Calculated properties

With hybrid DFT (HSE06), we obtain for 3R-AgScO₂ a band gap by HSE06 of 3.51 eV. Experimentally, it has an optical gap of 3.8 eV (powder, diffuse reflectance).
With hybrid DFT (HSE06), we obtain for trigonal CaAl₂Si₂ in P3̄m1 a band gap by HSE06 of 0.00 eV. In the lab, it shows a band gap of 0 eV (CaAl2Si2 type, a metal, no gap).
Calculations on monoclinic SrSnSe₂ in C2/c with hybrid DFT (HSE06) yield a band gap by HSE06 of 1.12 eV.
With hybrid DFT (HSE06), we obtain for TeO2 in P212121 a band gap by HSE06 of 4.26 eV. Measurements on TeO2 (α, P41212) find an optical gap of 3.75 eV.